DFT results

PBE gives cubic Sc3GaC (Pm-3m, cubic) a lattice constant a of 4.477 Å, a density of 4.008 g/cm³ and a mean distance to the nearest neighbour of 2.424 Å. As measured, Sc3GaC (Pm-3m) has a = 4.47 Å (powder). PBEsol gives trigonal Mg4SSe2Te (P3m1, trigonal) an electron effective mass of 0.22 electron masses. PBEsol gives Mg2OsH6 (Fm-3m) a volume of 8.0 Å³ per atom. PBEsol gives monoclinic In2GaB3N6 (Cm, monoclinic) a density of 6.053 g/cm³, a mean distance to the nearest neighbour of 1.722 Å, a lattice constant a of 11.10 Å, a lattice constant b of 2.923 Å, a lattice constant c of 7.274 Å and a β of the conventional cell of 104.9 °.